DFT results

compound & space group & system & theory & remark & result & expt. \\
\hline
trigonal Zr₂Pt₃S₅Se₅ & P3m1 & - & r2SCAN+D3(BJ) & - & computed minimum vertical band gap 0.919 eV & - \\
orthorhombic sodium hydrogen sulfide & Aem2 & fixed AgHS cell & rSCAN & - & m_e* 0.37 m0 & - \\
tetragonal TiPt₈ & I4/mmm & uniaxial [001] strain of -1% & PET-OMat-S (machine-learned potential) & - & mean atomic volume 15 A^3/atom & unstrained TiPt8 (I4/mmm): volume = 14.96 Å³/atom (diffraction) \\
CuAl8 & I4/mmm & +2% biaxial strain in the (001) plane & HSEsol & - & DOS within ~0.2 eV of E_F 0.295 states/eV per atom; avg. in-plane stress (+ = tension) 3.256 GPa & - \\
tetragonal LaNi₂S₄ & I4₁/a & alternating spin-up and spin-down (001) planes & HSE & doubtful: the cells may differ in a second way, such as a distortion that only some of them made, so their differences needn't come from the stated change & relative energy E_rel (FM-initialized state taken as zero) -123.4 meV per Ni atom & - \\
In2GaP2As & Immm & at 5 GPa & GGA-PBEsol & - & 589 nm reflectivity 56.67 %; optical constant n at 589 nm 5.256; optical constant n at 193 nm 1.139; k at 193 nm 2.388 & - \\
Pb4H6Cl10Si4 & P-1 & at 3 GPa & HISS & - & computed minimum vertical band gap 2.701 eV & - \\
rhombohedral Zr₂WTi₂C₅ & R3m & ordering with R3m symmetry, 25% of pairs unlike & PET-MAD-S 1.6 (machine-learned potential) & - & mean atomic volume 11 A^3/atom & - \\
CsUF6 & R-3 & - & HSE & - & computed bandgap 4.3 eV & - \\
LiAsO2 & P4/nmm & - & HSE & - & mean atomic volume 11 A^3/atom & - \\
tetragonal Nb₃MoRu₂ & P4/mmm & - & GGA-PBEsol & - & 589 nm reflectivity 66.43 %; optical constant n at 589 nm 4.149; k at 589 nm 4.788; optical constant n at 193 nm 0.913; k at 193 nm 3.101 & - \\
NbV2C2 & R-3m & - & DFT-LDA & - & DOS within ~0.2 eV of E_F 0.535 states/eV per atom & - \\